Calculated properties

SnSi3Ge4 [Pm]
functional: GFN1-xTB (tight binding)
frequency of the lowest Γ-point optical mode (negative values denote imaginary frequencies): 48.99 cm⁻¹

tetragonal BaFe2PAs [I4mm], +0.75% uniaxial strain parallel to [100]
functional: PET-OMat-S (machine-learned potential)
frequency of the lowest Γ-point optical mode (negative values denote imaginary frequencies): 89.30 cm⁻¹

trigonal InGa5As6 [P31m], +3% uniaxial strain parallel to [11-20]
functional: hybrid DFT (HSE06)
frequency of the lowest Γ-point optical mode (negative values denote imaginary frequencies): 56.81 cm⁻¹

In2Ga4NP4As [P1], +1% biaxial strain in the (100) plane, other dimensions held
functional: hybrid DFT (HSE06)
frequency of the lowest Γ-point optical mode (negative values denote imaginary frequencies): 71.55 cm⁻¹

BaSr2CdTe4 [P2/m]
functional: DFT (PBEsol)
frequency of the lowest Γ-point optical mode (negative values denote imaginary frequencies): -35.26 cm⁻¹

CdAu2GeS2Se2 [C2]
functional: DFT (PBEsol)
frequency of the lowest Γ-point optical mode (negative values denote imaginary frequencies): 33.37 cm⁻¹

trigonal Sc2Se3 [P-3m1]
functional: rev-vdW-DF2
frequency of the lowest Γ-point optical mode (negative values denote imaginary frequencies): 62.41 cm⁻¹

Si2Te3 [R-3m]
functional: rVV10
frequency of the lowest Γ-point optical mode (negative values denote imaginary frequencies): 42.09 cm⁻¹

defect chalcopyrite CdIn2Te4 [I-4], under 2 GPa
functional: DFT (PBEsol)
frequency of the lowest Γ-point optical mode (negative values denote imaginary frequencies): 43.57 cm⁻¹
lattice thermal conductivity at room temperature, averaged over x, y and z: 2.060 W/mK
phonon thermal conductivity κ_ph in the plane normal to c at room temperature: 2.100 W/mK
lattice contribution to the c-axis thermal conductivity at room temperature: 1.978 W/mK
directionally averaged lattice thermal conductivity at room temperature without isotope scattering: 2.083 W/mK
measured: CdIn2Te4 (I-4) at ambient pressure: thermal conductivity = 1.2 W/(m K) (300 K)

ZnHgO2 [R-3m]
functional: DFT (PBEsol)
frequency of the lowest Γ-point optical mode (negative values denote imaginary frequencies): 94.04 cm⁻¹

orthorhombic Sr2CuO3 [Immm], +1% isotropic strain within the (010) plane
functional: DFT (r2SCAN)
frequency of the lowest Γ-point optical mode (negative values denote imaginary frequencies): 117.6 cm⁻¹

CsNa2BiBr6 [R3]
functional: DFT (PBEsol)
frequency of the lowest Γ-point optical mode (negative values denote imaginary frequencies): 29.60 cm⁻¹
relative permittivity ε_r (electronic contribution, averaged over directions): 3.485
directionally averaged long-wavelength refractive index: 1.867
birefringence Δn (n_e − n_o): -0.012

monoclinic SrTa2S5O [Cm], +2% uniaxial deformation along [001], cell otherwise fixed
functional: DFT (r2SCAN)
frequency of the lowest Γ-point optical mode (negative values denote imaginary frequencies): -47.12 cm⁻¹
relative permittivity ε_r (electronic contribution, averaged over directions): 7.024
directionally averaged long-wavelength refractive index: 2.650

AgCl [P63/mmc]
functional: DFT (PBEsol)
frequency of the lowest Γ-point optical mode (negative values denote imaginary frequencies): -65.18 cm⁻¹

GeO [P213]
functional: DFT (r2SCAN)
frequency of the lowest Γ-point optical mode (negative values denote imaginary frequencies): 117.9 cm⁻¹
lattice thermal conductivity at room temperature, averaged over x, y and z: 8.617 W/mK
directionally averaged lattice thermal conductivity at room temperature without isotope scattering: 8.786 W/mK

monoclinic Ba2Al2O5 [C2/m]
functional: DFT (r2SCAN)
frequency of the lowest Γ-point optical mode (negative values denote imaginary frequencies): 71.08 cm⁻¹
lattice thermal conductivity at room temperature, averaged over x, y and z: 3.757 W/mK
directionally averaged lattice thermal conductivity at room temperature without isotope scattering: 3.764 W/mK

cubic HfIn3N4 [Pm-3m], -0.8% isotropic strain within the (110) plane
functional: DFT (r2SCAN)
frequency of the lowest Γ-point optical mode (negative values denote imaginary frequencies): 106.9 cm⁻¹

trigonal Ge5Si2C [P3m1]
functional: GFN1-xTB (tight binding)
frequency of the lowest Γ-point optical mode (negative values denote imaginary frequencies): 47.07 cm⁻¹

orthorhombic In3Ga3PAs5 [Pmm2]
functional: DFT (r2SCAN)
frequency of the lowest Γ-point optical mode (negative values denote imaginary frequencies): 48.26 cm⁻¹

ZrSn2S4Se2 [P3m1], at 3 GPa
functional: PET-OMat-S+D3(BJ) (machine-learned potential)
frequency of the lowest Γ-point optical mode (negative values denote imaginary frequencies): 33.54 cm⁻¹

orthorhombic ordered GaP0.6As0.4 [Imm2]
functional: DFT (PBEsol)
frequency of the lowest Γ-point optical mode (negative values denote imaginary frequencies): 68.32 cm⁻¹

2H-SnS2 [P-3m1]
functional: r2SCAN+D3(BJ)
frequency of the lowest Γ-point optical mode (negative values denote imaginary frequencies): 209.0 cm⁻¹
lattice thermal conductivity at room temperature, averaged over x, y and z: 11.76 W/mK
phonon thermal conductivity κ_ph in the plane normal to c at room temperature: 16.53 W/mK
directionally averaged lattice thermal conductivity at room temperature without isotope scattering: 12.03 W/mK
measured: SnS2 (P-3m1): thermal conductivity = 3.45 W/(m K) (nanostructure, 16 nm, in the basal plane, 295 K, microfabricated thermoelectric measurement platform)

orthorhombic Al3PAs2 [Cmc2_1]
functional: DFT (r2SCAN)
frequency of the lowest Γ-point optical mode (negative values denote imaginary frequencies): 84.50 cm⁻¹
lattice thermal conductivity at room temperature, averaged over x, y and z: 44.11 W/mK
directionally averaged lattice thermal conductivity at room temperature without isotope scattering: 44.11 W/mK

rhombohedral CoAgCu3 [R3m]
functional: DFT (PBEsol)
frequency of the lowest Γ-point optical mode (negative values denote imaginary frequencies): 60.12 cm⁻¹